{"formula": "Hg3Te2Cl2", "sg": "I2_13, no. 199", "xc": "PET-MAD-S 1.6 (machine-learned potential)", "E_f [eV per atom]": -0.54}
{"formula": "Cl", "sg": "P2_1/c, no. 14", "xc": "optB88-vdW", "lowest zone-center optical phonon frequency (negative if imaginary) [1/cm]": 57.99}
{"formula": "Ni2In3", "sg": "P-3m1, no. 164", "xc": "GGA-PBEsol", "density of states within about 0.2 eV of the Fermi energy [states/eV per atom]": 0.333, "intraband plasma frequency ωp (isotropic average) [eV]": 5.203, "unscreened plasma energy in the basal plane [eV]": 5.563, "Drude ħω_p (c-axis component) [eV]": 4.395, "direction-averaged resistivity scaling figure of merit (ρ0λ) [10⁻¹⁶ Ω m²]": 13.97, "basal-plane resistivity scaling figure of merit (ρ0λ) [10⁻¹⁶ Ω m²]": 12.44}
{"formula": "TaWGe2Si2", "sg": "Cmmm, no. 65", "xc": "WC", "theoretical bandgap energy [eV]": 0.00}
{"formula": "TaH", "sg": "Cccm, no. 66", "xc": "GGA-PBEsol", "theoretical bandgap energy [eV]": 0.00}
{"formula": "InAl3N3P", "sg": "Pm", "xc": "PET-OMAD-S (machine-learned potential)", "bulk elastic modulus [GPa]": 136}
{"formula": "CaBeSi2N4", "sg": "I-4, no. 82", "xc": "r²SCAN", "remark": "without LO-TO splitting", "highest optical phonon frequency at Γ [1/cm]": 892}
{"formula": "C54 RuAl2", "xc": "HSE06", "remark": "without LO-TO splitting", "highest optical phonon frequency at Γ [1/cm]": 479}
{"formula": "Au2Cu2SnSb", "sg": "I4mm, no. 107", "xc": "r²SCAN-L", "density of states within about 0.2 eV of the Fermi energy [states/eV per atom]": 0.306}
{"formula": "TiCuB", "sg": "Cmcm, no. 63", "xc": "GGA-PBEsol", "bulk elastic modulus [GPa]": 197}
{"formula": "Mg2CdZnSe4", "sg": "R3m", "xc": "MS0", "E_f [eV per atom]": -1.01}
{"formula": "Mg3BN3", "sg": "P4/mmm", "xc": "optB88-vdW", "volume [A^3/atom]": 11.0, "observed": "Mg3BN3 (P63/mmc): volume = 12.46 Å³/atom (diffraction)"}
{"formula": "BeMg3Se4", "sg": "I-42m, no. 121", "xc": "PET-MAD-S 1.6 (machine-learned potential)", "bulk elastic modulus [GPa]": 53}
{"formula": "AgInGa4Te4Se4", "sg": "P-42m, no. 111", "xc": "r²SCAN", "volume [A^3/atom]": 28.9}
{"formula": "Si5C", "sg": "P3m1", "case": "+1.6% biaxial strain in the (0001) plane", "xc": "r²SCAN", "strain component in the direction normal to (0001) [%]": -0.596}
{"formula": "Cd5ZnSeS3Te2", "sg": "Cm, no. 8", "xc": "GGA-PBEsol", "polycrystalline longitudinal sound velocity [km s⁻¹]": 3.748, "vt (polycrystal) [km s⁻¹]": 1.771, "θD from the mean sound velocity [K]": 197.3}